First-principles data

At the HSE06 level, a (11-20) slab of barium platinum aluminum phosphide Ba2Pt6AlP (space group R-3m) (6.5 Å film) shows a calculated Eg of 0.0 eV.
At the r2SCAN level, Mg3Tl4Al2 (space group C2/m) shows a calculated Eg of 0.0 eV.
According to r2SCAN, intermetallic Ag4Cu3 (space group I4mm) has a calculated Eg of 0.0 eV.
At the HSE06 level, the (110) surface of MoP (space group I41md) (7.9 Å film) shows a calculated Eg of 0.0 eV. As measured, bulk MoP (P-6m2) has a band gap of 0 eV (a metal, no gap).
At the TM level, Cd6S2Se3Te (space group P31m) shows a calculated Eg of 1.0 eV.
At the HSEsol level, GeRu2Si (space group Fm-3m) shows a calculated Eg of 0.0 eV. In the lab, RuSi0.5Ge0.5 (alloy, P213) shows a band gap of 0.2 eV (electrical transport).
According to HSE06, a (010)-oriented intermetallic Zr4TiZn surface (space group Cmmm) (12.9 Å film) has a calculated Eg of 0.0 eV.
At the HISS level, intermetallic Ag2IrCu21 (space group P2/m) shows a calculated Eg of 0.0 eV.
According to vdW-DF-cx, a (10-11)-oriented intermetallic Ta2W3 surface (space group R-3m) (15.0 Å film) has a calculated Eg of 0.0 eV.
According to HSE06, the (100) surface of AlBP2 (space group Pmn21) (12.1 Å film) has a calculated Eg of 2.0 eV.
According to GW (G₀W₀@PBEsol), a (010)-oriented Se2TeY2 surface (space group Immm) (8.4 Å film) has a calculated Eg of 3.0 eV.
At the HSE06 level, a (101)-oriented intermetallic RhIn2 surface (space group I4/mcm) (8.6 Å film) shows a calculated Eg of 0.0 eV.